Simulation summary

crystal  symmetry  system  functional  remark  result  measured
GeSe  Fm-3m  on the lattice of SnSe  DFT-PBEsol  -  bulk modulus 26 GPa  unstrained GeSe (Pnma): bulk modulus = 37.9 GPa
monoclinic GdGa2AlO6  #8  -  DFT-PBE  -  volume 12.3 Å³/atom  -
monoclinic In3Li5O4  #12  -  DFT (r2SCAN)  -  density of states within about 0.4 eV of the Fermi level 0.162 states/eV per atom  -
orthorhombic perovskite lanthanum gallium oxide  -  -  DFT-PBE  -  density 6.950 g/cm³; mean distance to the nearest neighbour 2.093 Å; lattice constant a 5.594 Å; lattice constant b 7.883 Å; lattice constant c 5.562 Å; mean distance from the Ga site to its 6 nearest neighbours 2.018 Å  density = 7.208 g/cm³ (perovskite, from unit-cell volume), a = 3.875 Å (perovskite, on the paper's own axes)
SiPSe3  P21/c  -  vdW-DF2  doubtful: it relaxed to a cell whose proportions differ from the given one's by over 8%  computed band gap 1.17 eV  -
FeScO2Cl2  -  sheet  DFT-PBEsol  not the ground state; doubtful  work function 6.60 eV  -
Ag4PdNiSn2  P-4m2  +3% shear strain between [001] and [110]  SCAN  doubtful: it includes the strain energy of another functional's geometry  energy relative to the unstrained cell 2.654 meV/atom  -
tetragonal Fe3Co2Ni  #123  -  PET-OMat-S (machine-learned potential)  without LO-TO splitting  highest zone-center phonon 260 cm-1  -
cubic Ba2TiMoO6  #225  -  DFT (r2SCAN)  -  density of states within about 0.2 eV of the Fermi level 0.348 states/eV per atom  -
cubic Co3Au  #221  +4.5% uniaxial strain along [111]  EAM (force field)  -  volume 12.9 Å³/atom  -
rhombohedral CoNiSi4  #166  -1.5% uniaxial strain along [0001]  PW91  -  density of states within about 0.2 eV of the Fermi level 0.202 states/eV per atom; energy relative to the unstrained cell 2.163 meV/atom; uniaxial stress, positive in tension -3.723 GPa  -
Ge (germanium)  -  -  Tersoff (force field)  -  shear modulus (Hill average) 57.92 GPa; Young's modulus (Hill average) 138.5 GPa; elastic constant C11 138.3 GPa; elastic constant C12 44.66 GPa; elastic constant C44 66.79 GPa; Poisson's ratio (Hill average) 0.196  shear modulus = 55 GPa (polycrystal, 298 K), Young's modulus = 141 GPa (single crystal), C11 = 124 GPa (diamond, 298 K, ultrasound), C12 = 47.9 GPa (diamond, single crystal), C44 = 67 GPa (single crystal, 293 K, ultrasonic), Poisson's ratio = 0.278 (diamond cubic, 125 to 375 K)
MgZnW2O8  P2  +1.2% uniaxial strain along [001]  DFT-PBE  -  hole mass (harmonic mean over directions) 2.272 m_e  -
Fe3Sn  P63/mmc  spins alternating (0001) planes  DFT-PBEsol  -  magnetic moment 0.00 μB/atom  Fe3Sn (P63/mmc): net moment = 1.7 μB/atom (at 2 K, by SQUID magnetometry, on a single crystal)
orthorhombic KBiHf2O6  #38  -  DFT-PBEsol  -  formation energy -2.79 eV/atom  -
Hf2TiN3  C2/c  -  WC  doubtful: it includes the strain energy of another functional's geometry  formation energy -2.12 eV/atom  -
NiSb  Fm-3m  -  TPSS  -  computed band gap 0.00 eV  -
rhombohedral RbGeI3  R3m  -  DFT (r2SCAN)  -  computed band gap 1.03 eV  -
hexagonal BiTeCl (bismuth tellurium chloride)  #186  +4.5% biaxial strain in the (0001) plane  PBE+D3(BJ)  without LO-TO splitting  highest zone-center phonon 178 cm-1  -
YAlN2  R-3m  -  DFT (r2SCAN)  -  volume 11.4 Å³/atom  -
Be3MnAu3Hg  R3  -  DFT-PBE  -  density of states within about 0.4 eV of the Fermi level 0.321 states/eV per atom; largest spin moment on one atom 3.623 μB  -
monoclinic Zn2SiGeP4  #7  +1.2% biaxial strain in the (010) plane  DFT-PBEsol  -  computed smallest direct gap 1.107 eV  -
hexagonal RhCo  #187  +2.4% biaxial strain in the (10-10) plane  SevenNet-l3i5 (machine-learned potential)  -  energy relative to the unstrained cell 12.65 meV/atom; mean in-plane stress, positive in tension 6.345 GPa  -
orthorhombic TiSiO4 (titanium orthosilicate)  #31  -  DFT-PBEsol  -  electron effective mass 1.15 m_e  -
monoclinic Ga4ScAlN6  #8  -2.4% uniaxial strain along [001]  r2SCAN+D3(BJ)-ATM  -  electron effective mass 0.24 m_e  -
trigonal In3BP3Sb  #156  -  PET-OMat-S (machine-learned potential)  -  formation energy 0.21 eV/atom  -
cubic CaHoPd2  #225  +3% biaxial strain in the (001) plane  DFT-PBEsol  not the ground state  density 8.125 g/cm³; mean distance to the nearest neighbour 3.029 Å; shortest distance from Ho to its first shell of neighbours 3.029 Å; longest distance from Ho to its first shell of neighbours 3.029 Å; strain normal to the (001) plane -2.891 %  -
trigonal W3MoS2Se6  #156  +0.8% biaxial strain in the (0001) plane  CHGNet 0.3.0+D3(BJ) (machine-learned potential)  -  energy relative to the unstrained cell 2.226 meV/atom; mean in-plane stress, positive in tension 2.191 GPa  -
tetragonal YAu2Si2  #139  -  DFT (r2SCAN)  -  density of states within about 0.2 eV of the Fermi level 0.222 states/eV per atom  -
Mo4S3Se4Te  Cm  -  PBE+D3(BJ)  -  formation energy -0.73 eV/atom  -
tetragonal Hf2ZrCN2  #107  -  MACE-MPA-0 (machine-learned potential)  -  volume 12.0 Å³/atom  -
orthorhombic Sn3Ge3N8  #44  -  HSEsol  -  computed band gap 1.65 eV  -